dilithium oxide in P42/mnm, No. 136, under biaxial strain of +3% in the (001) plane by GGA-PBEsol → energy relative to the unstrained structure 5.615 meV per atom, average in-plane stress (tensile positive) 3.631 GPa
Mg6NbV2Pb3 in C2/m, No. 12, same cell size and shape as Mg6Ti2NbPb3 by GGA-PBEsol (remark: without LO-TO splitting) → highest-frequency Γ mode without LO–TO splitting 287 cm^-1
Na3In3SeS5 in P31m, at 0.5 GPa by PET-OMAD-S (machine-learned potential) (remark: without LO-TO splitting) → highest-frequency Γ mode without LO–TO splitting 277 cm^-1
W4Si3Ge5 in Imm2, at 15 GPa by r2SCAN meta-GGA → lowest zone-center optical phonon frequency (negative if imaginary) 138.7 cm^-1
NaLi3HfS4 in P-43m, No. 215 by r2SCAN meta-GGA → volume 24 Å^3/atom
nickel monogermanide in P4/nmm, No. 129, under biaxial strain of -1.5% in the (110) plane by r2SCAN meta-GGA → volume 13 Å^3/atom; vs measured: unstrained NiGe (Pnma): volume 13.40 Å³/atom (diffraction)
CaLaCoGa in F-43m by rSCAN (remark: not the ground state) → electronic DOS in a window of about ±0.2 eV centered on the Fermi energy 0.646 states/eV per atom, Fermi velocity averaged over the Fermi surface 3.876 10⁵ m/s, electron spin polarization in an energy window around EF 2.41 %, maximum spin magnetic moment on a single atom 1.709 Bohr magnetons
Pb4CdSnTe6 in P-3m1 by r2SCAN meta-GGA → lowest zone-center optical phonon frequency (negative if imaginary) 17.42 cm^-1
K4ZnP2 in R-3m, No. 166 by GGA-PBEsol → computed minimum direct band gap 1.102 eV
NbMoSSe3 in P3m1, No. 156 by optB88-vdW (remark: doubtful: it includes the strain energy of another functional's geometry) → formation energy per atom -0.8 eV atom⁻¹
GaAl6N3P4 in R3m, No. 160 by HISS → computed E_gap 0.7 eV
WRu3O8 in Immm by PET-OMat-S (machine-learned potential) → G_VRH 102.8 GPa, isotropic Young's modulus in the Voigt–Reuss–Hill (VRH) scheme 268.6 GPa, polycrystalline Poisson's ratio ν (Hill average) 0.306, longitudinal sound velocity vl (polycrystalline) 6.912 km s⁻¹, isotropic aggregate VS 3.656 km s⁻¹, θD from the mean sound velocity 546.1 K
GeSiC2 in P-4m2, -1.2% biaxial strain in the (001) plane by TM → energy relative to the unstrained structure 4.459 meV per atom, average in-plane stress (tensile positive) -5.231 GPa
half-Heusler ScPdSb in F-43m, No. 216 by vdW-DF-cx+U → volume 21 Å^3/atom
InB3N4 in P-43m, No. 215 by DFT-LDA → formation energy per atom -0.5 eV atom⁻¹
BaAuO2 in C2/m by HSE06 hybrid DFT → formation energy per atom -1.5 eV atom⁻¹
Zn5SSe3Te in R3m, No. 160 by DFT-LDA → computed minimum direct band gap 0.179 eV
Pb2IrO3 in Immm, No. 71 by vdW-DF-cx → computed E_gap 0.0 eV
Ga2BP3 in Cmc21, No. 36 by r2SCAN meta-GGA → direction-averaged optical dielectric constant 9.736, long-wavelength index of refraction (isotropic average) 3.120
YTa2Ge2 in I4/mmm, No. 139 by DFT-LDA → formation energy per atom -0.6 eV atom⁻¹
CaZn3W4O16 in P2, No. 3 by GGA-PBEsol → computed minimum direct band gap 3.163 eV
SnInPSe in P3m1 by r2SCAN+D3(BJ) → volume 28 Å^3/atom
Hg3Ag in Cmmm, No. 65 by HSE06 hybrid DFT → lowest zone-center optical phonon frequency (negative if imaginary) 28.24 cm^-1
GeSi2C3 in P3m1, No. 156 by r2SCAN meta-GGA (remark: without LO-TO splitting) → highest-frequency Γ mode without LO–TO splitting 924 cm^-1